Computed values

aluminum phosphide AlP in R$\bar{3}$m, (0001) surface plane, 13.2 Å thick | revTPSS | work function 4.57 eV
MgAl intermetallic in R$\bar{3}$m, (10$\bar{1}$0) surface plane, 4.4 Å thick | DFT (LDA) | work function 3.70 eV
TaMo in Pm-3m, (110) surface, 4.5 Å film | DFT (PBEsol) | computed band gap 0.00 eV
gallium aluminum sulfide GaAlS$_3$ in R3c | PBEsol0 | computed widest gap near the Fermi level 3.352 eV | computed gap between filled and empty levels 3.352 eV
LiSbSe2 in P21/m, (010) surface, 11.5 Å film | rev-vdW-DF2 | computed smallest direct gap 0.432 eV
(11$\bar{2}$0)-oriented Ta$_2$W$_2$CN$_3$ surface in P3m1, 4.4 Å thick | DFT (PBEsol) | work function 4.32 eV
Pt$_3$Se$_4$Te$_2$ in P3m1 | PBE+rVV10L | density of states within about 0.2 eV of the Fermi level 0.319 states/eV per atom
(100)-oriented tetragonal rutile VO$_2$ surface, 13.7 Å thick | DFT (PBE) | net magnetic moment 0.33 μB/atom
MgZnO2 in P3m1, (11-20) surface, 9.9 Å film | HSE06@PBE | ionization energy 7.25 eV
ordered In$_{0.4}$Al$_{0.6}$P$_{0.6}$As$_{0.4}$ in R3m | DFT (PBEsol) | computed band gap 1.29 eV
Ni3Fe in I4/mmm, (100) surface, 3.5 Å film | DFT (PBE) | density of states within about 0.2 eV of the Fermi level 1.258 states/eV per atom | spin polarisation near the Fermi level -71.33 % | largest spin moment on one atom 3.011 μB
CoNiAl$_2$ intermetallic in P4/mmm, (110) surface plane, 6.1 Å thick | DFT (LDA) | net magnetic moment 0.00 μB/atom
ordered Hf$_{0.75}$Zr$_{0.25}$O$_2$ in Amm2, neutral missing oxygen atom (V$_{O}$) (site 1 of 6), supercell of 24 atoms | DFT (PBE) | computed widest gap near the Fermi level 2.675 eV | computed gap between filled and empty levels 1.339 eV
ordered Sn$_{0.25}$Ge$_{0.75}$Te in Pm$\bar{3}$m | DFT (PBEsol) | bulk modulus 54 GPa; vs expt.: Sn0.25Ge0.75Te (alloy, R3m): bulk modulus = 34 GPa (resonant ultrasound spectroscopy at room temperature)
ordered In$_{0.25}$Ga$_{0.75}$Se$_{0.75}$S$_{0.25}$ in P3m1, chlorine-for-selenium substitution (Cl$_{Se}$) (site 1 of 3), 1/12 substitution | PBE+D3(BJ) | lattice constant a 3.802 Å | lattice constant c 15.89 Å | mean distance from the doped site to its 3 nearest neighbours 2.613 Å | change in volume per atom 0.185 %
MgZnSiO4 in Imma | DFT (PBEsol) | volume 9.5 Å³/atom
ordered In$_{0.5}$Ga$_{0.5}$P in P3m1 | DFT (PBEsol) | computed widest gap near the Fermi level 0.795 eV | computed gap between filled and empty levels 0.795 eV; vs expt.: In0.5Ga0.5P (phase not stated): band gap = 1.83 eV (p-type layer in tandem cell)
La4HfZr3O14 in R-3m | DFT (r2SCAN) | longitudinal speed of sound in a polycrystal 6.708 km/s | transverse speed of sound in a polycrystal 3.737 km/s | elastic Debye temperature 510.0 K
ZnCd3S4 in P-43m, neutral Zn-on-Cd antisite, 32-atom cell | PBE0@PBE | computed widest gap near the Fermi level 2.844 eV | computed gap between filled and empty levels 2.844 eV
calcium antimonide CaSb$_2$ in P2$_1$/m, (010) surface plane, 8.6 Å thick | PET-OMat-S (machine-learned potential) | surface energy 0.42 J/m2
niobium sulfide NbS$_2$, tellurium-for-sulfur substitution (Te$_{S}$) in a sheet, 1/24 substitution | DFT (PBEsol) | lattice constant a 3.334 Å | height between the outermost atoms 3.615 Å | mean distance from the doped site to its 3 nearest neighbours 2.776 Å | change in area per atom 0.377 %
ThPd2H2 in P6/mmm, (11-20) surface, 4.6 Å film | DFT (r2SCAN) | surface energy 1.01 J/m2
ordered TaWGe$_{1.5}$Si$_{2.5}$ in Pm, neutral missing tantalum atom (V$_{Ta}$) (next to 3 Ge and 7 Si), vs. pure elements, 24 atoms/cell | rev-vdW-DF2 (remark: doubtful: it includes the strain energy of another functional's geometry) | formation energy 3.14 eV
(010)-oriented FeTeS surface in Pmn2$_1$, 4.9 Å thick | DFT (PBEsol) (remark: doubtful) | work function 4.90 eV